DFT results

[HSEsol] anorpiment (As2S3): calculated band gap = 2.59 eV [lab value: As2S3 (monoclinic alpha (orpiment), P21/c): band gap = 2.7 eV (optical absorption)]
[evGW0@r²SCAN] Na2BrI in P4/mmm: calculated band gap = 6.71 eV
[r2SCAN meta-GGA] double perovskite CoFeLa2O6 in #148: largest spin moment on one atom = 3.934 μB, median energy of the optical transitions = 4.291 eV
[BEEF-vdW] C9Si5Sn2 in #160 (remark: doubtful): density of states within about 0.4 eV of the Fermi level = 0.135 states/eV per atom
[HSE06 hybrid DFT] Pb4SSeTe2 in Imma, +3% shear strain between [010] and [001]: calculated band gap = 0.85 eV
[r²SCAN+D3(BJ)] BrIrSe in #59, at 1 GPa: volume = 22.5 Å³ per atom
[r²SCAN+D3(BJ)] KrF3 in P21/c: formation energy = -0.01 eV per atom
[PET-OMat-S (machine-learned potential)] Pb3Ag2Zn2P4 in P-3m1: shear modulus (Hill average) = 20.37 GPa, Young's modulus (Hill average) = 54.79 GPa, elastic constant C11 = 95.26 GPa, elastic constant C12 = 48.28 GPa, elastic constant C13 = 45.78 GPa, elastic constant C33 = 67.83 GPa
[r²SCAN+rVV10] SnBeS2 (tin beryllium sulfide) in #166, at 1.5 GPa: calculated band gap = 0.00 eV
[MS0] Ba2CaAs2 (barium calcium arsenide) in #72 (remark: doubtful: it includes the strain energy of another functional's geometry): formation energy = -1.23 eV per atom
[HISS] Sc2Pd3ZnSi4 (scandium palladium zinc silicide) in #115, on the lattice of Y2Pd3ZnSi4: density of states within about 0.2 eV of the Fermi level = 0.249 states/eV per atom
[SevenNet-0 (machine-learned potential)] KRhCl6 (potassium rhodium chloride) in #148 (remark: doubtful: it relaxed to a cell whose proportions differ from the given one's by over 8%): formation energy = -0.90 eV per atom
[r²SCAN+rVV10] CoSn2 intermetallic in #140, -2.25% uniaxial strain along [001]: density of states within about 0.2 eV of the Fermi level = 0.416 states/eV per atom
[r²SCAN+rVV10] HgSeSn4Te4 in #107: density of states within about 0.2 eV of the Fermi level = 0.249 states/eV per atom
[evGW0@r²SCAN] Ga2Se2Te in #109, +1.5% biaxial strain in the (001) plane, other dimensions held: calculated band gap = 3.18 eV
[BEEF-vdW] AlAs2In2P in #164: density of states within about 0.2 eV of the Fermi level = 0.532 states/eV per atom